DFT results

Calculations on Mg2MoO5 (P-1) with r²SCAN+U yield an average volume per atom of 10.9 Å³/atom.
Calculations on KCu2Cl4F (#2) with r²SCAN+rVV10 yield an average volume per atom of 20.5 Å³/atom.
With DFT (r2SCAN), we obtain for NaMoRe2O6 (P1) an average volume per atom of 11.7 Å³/atom.
With DFT (r2SCAN), we obtain for Mo3B (#62) an average volume per atom of 13.2 Å³/atom.
With DFT (r2SCAN), we obtain for Cu3GaO6 (C2/m) an average volume per atom of 10.1 Å³/atom.
With DFT (r2SCAN), we obtain for NaMgHf3N5 (Cm) an average volume per atom of 11.7 Å³/atom.
With r²SCAN+rVV10, we obtain for Ag2InAs (#25) an average volume per atom of 22.5 Å³/atom.
With r²SCAN+rVV10, we obtain for Sr6Sn2NF (#225) an average volume per atom of 28.0 Å³/atom.
With DFT (r2SCAN), we obtain for TaWCo4B2 (#38) an average volume per atom of 10.5 Å³/atom.
Calculations on Mg6Bi3As (#164) with DFT (r2SCAN) yield an average volume per atom of 26.2 Å³/atom.
With DFT (r2SCAN), we obtain for FeO2 (P42/mnm) an average volume per atom of 8.7 Å³/atom. In the lab, FeO2 (P1) shows a volume of 14.21 Å³/atom (diffraction).
With r²SCAN+rVV10, we obtain for AuSbF2 (#5) an average volume per atom of 17.3 Å³/atom.
With DFT (r2SCAN), we obtain for RuCu3Si3 (#1) an average volume per atom of 12.9 Å³/atom.
With DFT (r2SCAN), we obtain for Li4Cu5AuAs2Cl2 (#139) an average volume per atom of 15.6 Å³/atom.
With DFT (r2SCAN), we obtain for Mn7C (#12) an average volume per atom of 13.2 Å³/atom.
Calculations on HgBeSe2 (P3) with r²SCAN+rVV10 yield an average volume per atom of 22.6 Å³/atom.
With r²SCAN+rVV10, we obtain for Pb3ZrO5 (P-1) an average volume per atom of 16.9 Å³/atom.
With r²SCAN+U, we obtain for NiAl3O5 (#10) an average volume per atom of 10.8 Å³/atom.
With r²SCAN+rVV10, we obtain for BiGaTiS5 (C2/m) an average volume per atom of 22.9 Å³/atom.
Calculations on Ba3Re2O9 (#5) with hybrid DFT (HSE06) yield an average volume per atom of 14.3 Å³/atom.
Calculations on Hf2TiO6 (#15) (no spin) with DFT (r2SCAN) yield an average volume per atom of 10.8 Å³/atom.
With DFT (r2SCAN), we obtain for MgGe2As2 (#141) an average volume per atom of 24.5 Å³/atom.
Calculations on Ti2TaVN6 (#99) with DFT (PBEsol) yield an average volume per atom of 14.1 Å³/atom.
Calculations on Ra2Ge (Fm-3m) with DFT (r2SCAN) yield an average volume per atom of 46.9 Å³/atom.